How well do first-principles methods describe C4H4KN3O5 (P21/c)?

Volume: calculated: r2SCAN+rVV10 10.61 Å³/atom | experiment: 11.17 Å³/atom (298 K, diffraction)